DFT results

tetragonal LaBi2Pb in P4/mmm by PET-OMat-S (machine-learned potential) -> formation energy -0.53 eV per atom
trigonal ZrSiC2 in P3m1 by PET-OMat-S (machine-learned potential) (remark: without LO-TO splitting) -> highest zone-center phonon frequency 810 cm⁻¹
Ta2VC2Si in I4mm by r2SCAN -> density of states within about 0.2 eV of the Fermi level 0.330 states/eV per atom
trigonal ScGe2SbSe5 in P3m1, +3% axial strain in the [1-100] direction by LDA -> volume 23.3 Å³ per atom
HfSn2N4 in P21/m, at 5 GPa by PBE0@PBE -> calculated band gap 2.85 eV
orthorhombic PbSe (lead(II) selenide) in Cmcm, external pressure of 4 GPa by HSE06@PBE -> calculated smallest direct gap 1.019 eV [observed: PbSe (rocksalt, Fm-3m) at ambient pressure: smallest direct gap = 0.29 eV (300 K, direct)]
tetragonal Pb2TiSnO6 in P4/mmm, external pressure of 4 GPa by PBEsol -> calculated band gap 2.35 eV
trigonal Mg6SSe5 in P3m1 by PBEsol -> formation energy -1.25 eV per atom
rhombohedral Ba2SrSeO6 in R-3, lattice parameters set to Ba2SrWO6 values by PBE0@PBE -> calculated smallest direct gap 4.718 eV
tetragonal BaCaPd4Sb4 in I4/mmm, lattice parameters set to BaCaPd4As4 values by r2SCAN -> mean distance to the nearest neighbour 2.745 Å, mean distance from the Sb site to its 6 nearest neighbours 2.661 Å
monoclinic TaNb3C2N2 in Cm by PBE -> density of states within about 0.2 eV of the Fermi level 0.422 states/eV per atom
monoclinic ordered Ga0.5Al0.5N in Cm, biaxial ε∥ = -1%, (010) plane by CHGNet 0.3.0 (machine-learned potential) -> volume 11.1 Å³ per atom
monoclinic Ga2Al4PAs5 in Cm by PBEsol -> lattice constant a 14.79 Å, lattice constant b 3.981 Å, lattice constant c 9.498 Å, density 4.031 g/cm³, mean distance to the nearest neighbour 2.425 Å, β of the conventional cell 105.8 °
Al3B2P2As3 in R3m by MACE-MPA-0 (machine-learned potential) -> shear modulus (Hill average) 36.51 GPa, Young's modulus (Hill average) 95.00 GPa, elastic constant C11 136.3 GPa, elastic constant C12 56.81 GPa, elastic constant C13 42.74 GPa, elastic constant C33 159.1 GPa
Eu3AlBi3 in Cmce by PBE+U -> lattice constant a 20.83 Å, lattice constant b 7.026 Å, lattice constant c 13.80 Å
hexagonal NaGa3Al in P6/mmm by PET-MAD-S 1.6 (machine-learned potential) (remark: without LO-TO splitting) -> highest zone-center phonon frequency 293 cm⁻¹
rhombohedral CdSnO3 (cadmium metastannate) in R32, biaxial ε∥ = -3%, (0001) plane by PBEsol -> lowest optical phonon at the zone centre (negative if imaginary) 84.76 cm⁻¹
NbWS3Se, sheet by r2SCAN -> density of states within about 0.2 eV of the Fermi level 0.399 states/eV per atom
cubic STO in Pm-3m, biaxial ε∥ = -2.4%, (110) plane by PBE -> lowest optical phonon at the zone centre (negative if imaginary) -134.8 cm⁻¹, mean electronic relative permittivity 6.304 [observed: unstrained SrTiO3 (cubic perovskite, Pm-3m): electronic permittivity = 5.1 (single crystal, ellipsometry)]
hexagonal Li4InGe in P-6m2 by PET-OMat-S (machine-learned potential) -> volume 17.3 Å³ per atom
Ge in P43212, +2.4% uniaxial strain along [110] by PBE (remark: without LO-TO splitting) -> highest zone-center phonon frequency 266 cm⁻¹ [observed: unstrained Ge (diamond, Fd-3m): highest zone-centre phonon = 300.6 cm⁻¹ (Raman)]
CdNiO2 in R-3m, +2.4% biaxial strain in the (0001) plane, other dimensions held by PBE -> mean distance to the nearest neighbour 2.235 Å, shortest distance from Ni to its first shell of neighbours 2.181 Å, longest distance from Ni to its first shell of neighbours 2.181 Å
monoclinic Ge5Si7 in Cm by GFN1-xTB (tight binding) (remark: doubtful: the gap is so narrow that the bands may be inverted) -> hole mass (harmonic mean over directions) 0.239 m_e
Hf4Ta2CN5 in P-3m1 by PBE (remark: doubtful: it includes the strain energy of another functional's geometry) -> formation energy -1.30 eV per atom